Simulation summary

Th8MgC5 in C2/m | DFT (r2SCAN) | mean atomic volume 23.3 A^3/atom
NdZnAsO in R-3m | DFT (r2SCAN) | mean atomic volume 18.8 A^3/atom
HfWO4 in Cmmm | r2SCAN+rVV10 | mean atomic volume 12.0 A^3/atom
NiSi35C36 in P3m1 | DFT (r2SCAN) | mean atomic volume 10.4 A^3/atom
Ca4Te3S in P-43m | r2SCAN+rVV10 | mean atomic volume 39.9 A^3/atom
Ba2ZnGa in P21/m | revTPSS | mean atomic volume 33.4 A^3/atom
strontium gallate in P6322 | r2SCAN+rVV10 | mean atomic volume 14.8 A^3/atom [measured: SrGa2O4 (P21/c): volume = 14.42 Å³/atom (diffraction)]
GdGaAl in P-6m2 | DFT (r2SCAN) | mean atomic volume 21.8 A^3/atom
MgB2C2 in I4/mcm | hybrid DFT (HSE06) | mean atomic volume 9.1 A^3/atom
NaCl-type yttrium(III) phosphide | r2SCAN+rVV10 | mean atomic volume 22.7 A^3/atom [measured: volume = 22.69 Å³/atom (diffraction)]
Zn16Nb7PN24 in Pm | r2SCANh | mean atomic volume 12.2 A^3/atom
NaGaO2 in Pna21 | hybrid DFT (HSE06) | mean atomic volume 13.2 A^3/atom [measured: volume = 13.12 Å³/atom (diffraction)]
chalcopyrite silver selenogallate | HSEsol | mean atomic volume 24.1 A^3/atom [measured: volume = 24.42 Å³/atom (diffraction)]
MnP4 in Cc | DFT (r2SCAN) | mean atomic volume 14.5 A^3/atom [measured: MnP4 (P-1): volume = 14.61 Å³/atom (diffraction)]
Nd3SbTe2 in Immm | DFT (r2SCAN) | mean atomic volume 32.4 A^3/atom
columbite-type NiV2O6 in Pbcn | r2SCAN+U+rVV10 | mean atomic volume 9.7 A^3/atom [measured: NiV2O6 (P-1): volume = 10.88 Å³/atom (diffraction)]
defect chalcopyrite zinc indium telluride | r2SCAN+rVV10 | mean atomic volume 33.4 A^3/atom
Ba7Pt5 in C2/m | r2SCAN+rVV10 | mean atomic volume 34.5 A^3/atom
trisilver phosphate in P-43n | r2SCAN+rVV10 | mean atomic volume 13.4 A^3/atom [measured: volume = 13.68 Å³/atom (diffraction)]
Ba2Mg7 in R-3m | DFT (r2SCAN) | mean atomic volume 31.0 A^3/atom
Bi3AuSe2 in Cmmm | r2SCAN+rVV10 | mean atomic volume 26.9 A^3/atom
Sr3Bi2O in Pbam, spin-restricted | DFT (r2SCAN) | mean atomic volume 31.0 A^3/atom
Tl24Hg7SnBr40 in I-4m2 | HSEsol | mean atomic volume 31.9 A^3/atom
Li6AuIn in R-3m | r2SCAN+rVV10 | mean atomic volume 16.6 A^3/atom
URhGa in P-62m | DFT (r2SCAN) | mean atomic volume 18.8 A^3/atom
BaYAgSe3 in Cmcm | DFT (r2SCAN) | mean atomic volume 27.2 A^3/atom [measured: volume = 26.36 Å³/atom (diffraction)]
Al31TaO48 in R3 | DFT (r2SCAN) | mean atomic volume 8.6 A^3/atom
La7Y24GaO48 in R-3 | hybrid DFT (HSE06) | mean atomic volume 15.4 A^3/atom
SrIrTeO6 in P312 | DFT (r2SCAN) | mean atomic volume 14.3 A^3/atom
Ca2FeMoO6 in P21/c | r2SCAN+U | mean atomic volume 11.7 A^3/atom [measured: volume = 11.52 Å³/atom (diffraction)]
CuZn16Sn15Sb16As16 in P1 | r2SCAN+rVV10 | mean atomic volume 27.5 A^3/atom
zinc gallium telluride in I-42m | r2SCAN+rVV10 | mean atomic volume 29.9 A^3/atom